formula  symmetry  system  method  result  expt.
ReO3-type WO$_3$  -  -  DFT-PBEsol  atomic volume 13.6 Å³/atom  WO3 (P21/c): volume = 13.22 Å³/atom (diffraction)
WSeTe  #164  two-dimensional structure, number of layers: 2  HSE06@PBE  theoretical bandgap energy 1.58 eV  -
intermetallic MnFePdNi  #99  -  DFT-r2SCAN  DOS within ~0.2 eV of E$_F$ 0.548 states/eV per atom; mean magnitude of the group velocity on the Fermi surface 4.493 10⁵ m/s; spin polarization near the Fermi level -53.18 %; maximum site-projected spin moment 3.799 μ_B  -
BiSc$_2$N$_3$ (bismuth scandium nitride)  #71  (010)-oriented surface, film 7.2 angstroms in thickness  DFT-PBE  valence band maximum below the vacuum level 3.51 eV  -